At the GFN1-xTB (tight binding) level, GaAs shows an average volume per atom of 24.1 Å3/atom. Measurements on it find a volume of 22.59 Å³/atom (diffraction).
According to DFT (LDA), wurtzite BP (P6_3mc) has a min. optical phonon freq. at Γ (imag. as negative) of 213.4 cm^-1.
According to DFT-PBEsol, oldhamite (CaS) (biaxial ε_∥ = +0.8%, (111) plane) has an average volume per atom of 22.7 Å3/atom. In the lab, unstrained CaS (Fm-3m) shows a volume of 23.03 Å³/atom (diffraction).
At the MACE-MPA-0 (machine-learned potential) level, LaSi2Ge2 (P-3m1) shows a formation enthalpy of -0.23 eV atom⁻¹.